Calculations on Ba4Zr2SnPbO12 (I4/mmm) with MACE-MPA-0 (machine-learned potential) yield an E_form of -2.73 eV/atom.

With DFT-PBE, we obtain for orthorhombic Ge2 Ir1 Ni1 (Pmn21) a unit-cell edge length a of 3.632 Å, a lattice constant b of 5.388 Å, a lattice parameter c of 6.140 Å, a density of 10.95 g/cm³, a nearest-neighbor distance averaged over all atoms of 2.430 Å and a shortest nearest-neighbor distance of 2.430 Å.

With DFT-r2SCAN, we obtain for NbRu2Ti (Fm-3m) (remark: doubtful: it includes the strain energy of another functional's geometry) an E_form of -0.50 eV/atom.

Calculations on SnPbSi3Ge5 (Cm) with PET-OMat-S (machine-learned potential) yield an E_form of 0.12 eV/atom.

Calculations on tetragonal As1 Ba1 Cd1 F1 (P4/nmm) with DFT (LDA) yield a unit-cell edge length a of 4.333 Å and a lattice parameter c of 9.246 Å. Experimentally, As1 Ba1 Cd1 F1 (P4/nmm) has a = 4.401 Å (powder).

With HSE06@PBE, we obtain for a two-dimensional crystal of orthorhombic Ge2 S1 Se1 (Pmc21) (2L) (remark: doubtful) an electron affinity of 3.20 eV.

With DFT-r2SCAN, we obtain for a two-dimensional crystal of S3 Ta1 Te1 W1 a mean density of states in a window of roughly ±0.4 eV centred on EF of 0.394 states/eV per atom and a mixing energy relative to isostructural TaWS4 and TaWTe4 sheets of 2.853 meV atom⁻¹.

With DFT-PBEsol, we obtain for orthorhombic Fe1 Ni4 Pd2 Pt1 (Pmm2) (biaxial ε∥ = -0.5% on (010) ≡ {100}_tet) a mean density of states in a window of roughly ±0.4 eV centred on EF of 1.103 states/eV per atom, a spin polarization around the Fermi energy of -42.50 % and a maximum local spin moment of 2.895 μ_B.

With LAK, we obtain for a neutral nitrogen-site vacancy (next to 1 Al and 3 In) in trigonal Al1 In1 N2 (P3m1) (36-atom host supercell) (remark: doubtful) a cell spin magnetic moment of 0.481 μ_B and a maximum local spin moment of 0.050 μ_B.

With PET-OMAD-S (machine-learned potential), we obtain for a neutral sulfur-site vacancy (site 2 of 4) in monoclinic Nb1 S8 Ta3 (Cm) (relative to the pure elements, supercell of 24 atoms) (remark: doubtful: it includes the strain energy of another functional's geometry) a defect formation energy of 3.01 eV.

Calculations on a neutral silver-on-cesium antisite in cubic Ag1 Bi1 Cs2 F6 (Fm-3m) (relative to the pure elements, supercell of 30 atoms) with DFT-r2SCAN yield a defect formation energy of 4.35 eV.

With DFT-r2SCAN, we obtain for Ge5C (P-1) a mean density of states in a window of roughly ±0.4 eV centred on EF of 0.081 states/eV per atom.